crystal	symmetry	system	method	calculated energy gap [eV]	experiment
β-Mg3As2	P-3m1	-	HSEsol	1.49	Mg3As2 (cubic, Ia-3): band gap 2.6 eV
MgI2O6	P3	-0.8% biaxial strain in the (0001) plane	HSE06@PBE	4.56	-
AlGaO3	R3c	+2% biaxial strain in the (11-20) plane	WC	3.58	AlGaO3 (alloy, R-3c): band gap 6.45 eV (film, XPS energy-loss onset)
B1 SrTe	-	-	revPBE+U	1.72	smallest direct gap 3.6 eV (optical spectroscopy)
CdSnSe2	R3m	on the lattice of PbCdSe2	HSE06@PBE	1.20	-
ordered Ga0.5Al0.5As	R3m	on the lattice of GaAlP2	HSE06@PBE	1.91	-
GaBPSb	Pmm2	-	HSE06	0.00	-
AlCu2Ni	Cmmm	+3% biaxial strain in the (010) plane	PBE	0.00	-
SiS2	I-42d	on the lattice of GeS2	GW (G₀W₀@PBE)	4.77	-
VTaSi4	P2	-	LDA	0.00	-
Co3MnLi4O8	R-3m	-2% biaxial strain in the (0001) plane	HSE06	0.00	-
GeSi5C6	P3m1	-	HSE06@PBE	2.62	-
Ir6ScBaSi4	P6/mmm	at 12 GPa	r2SCAN	0.00	-
B1 CsF	-	+4.5% biaxial strain in the (001) plane, other dimensions held	HSE06@PBE	7.08	unstrained CsF (Fm-3m): band gap 10.0 eV
α-InI3O9	-	-	r2SCAN	4.08	-
tetragonal BaTiO3	P4mm	-1.5% biaxial strain in the (100) plane	GW (G₀W₀@PBE)	3.28	unstrained BaTiO3 (P4mm): band gap 3.25 eV
AlYSc2N4	Cm	-	LDA	0.32	-
In2AlSbAs2	P3m1	+1.6% biaxial strain in the (0001) plane, other dimensions held	PBE0	0.00	-
Sn2Cu3Ag3	Pmm2	-0.5% biaxial strain in the (100) plane	PBEsol	0.00	-
zinc-blende InAs	F-43m	+1.8% shear strain between [001] and [110]	revPBE	0.00	unstrained InAs (zincblende, F-43m): band gap 0.35 eV (300 K)
ZnSnCd2O4	Pm	-	PBEsol+D3(BJ)	0.00	-
RuPdZn2	Pmm2	+0.5% biaxial strain in the (010) plane	PBE	0.00	-
TiZrBa2Se6	Pmm2	-	AM05	0.00	-
ZrSi3O8	P-4m2	-1.5% biaxial strain in the (001) plane	PBEsol	4.64	-
SiO2	Cc	-4.5% uniaxial strain along [100]	PBE+D3	5.82	unstrained SiO2 (phase not stated): band gap 9.0 eV (indirect)
AlGaInAs3	P3m1	-	rSCAN	0.59	-
Au8Ca3	Im-3m	at 6 GPa	r2SCAN	0.00	-
Zn4SSeTe2	Pm	-	HSE06@PBE	1.24	-
LaAgSeTe	P21/c	-	WC	0.61	-
TaRb3O8	I-42m	+2.4% uniaxial strain along [100]	LDA	3.37	-
CsKMnF6	F-43m	-	PBEsol	2.52	-
cubic PbCsF3	-	-	HSE06@PBE	3.32	-